First-principles data

FeRuCo₃Ni₃ (space group No. 25), periodic 2/2 multilayer by GGA-PBE -> cell volume per atom 11.4 Å3/atom
C15 MgZn₂ by PET-MAD-S 1.6 (machine-learned potential) -> cell volume per atom 16.0 Å3/atom; vs experiment: MgZn2 (P63/mmc): volume = 16.23 Å³/atom (diffraction)
ordered Hf₀.₂₅Zr₀.₂₅Ti₀.₅O₂ (space group No. 21) by SevenNet-l3i5+D3(BJ) (machine-learned potential) -> cell volume per atom 12.9 Å3/atom
RbCaYTe₃ (space group No. 63) by MACE-MPA-0 (machine-learned potential) -> cell volume per atom 39.6 Å3/atom
ordered LaTeBr₀.₅Cl₀.₅ (space group No. 14), periodic 2/2 multilayer by GGA-PBE -> cell volume per atom 29.7 Å3/atom
ThAu (space group No. 63) by PET-OMat-S (machine-learned potential) -> cell volume per atom 26.1 Å3/atom
PdPtGeSi (space group Pm), 1 + 1 superlattice by MACE-MPA-0 (machine-learned potential) -> cell volume per atom 15.8 Å3/atom
GdN (space group Fm-3m) by PET-OMat-S (machine-learned potential) -> cell volume per atom 15.5 Å3/atom; vs experiment: volume = 15.62 Å³/atom (diffraction)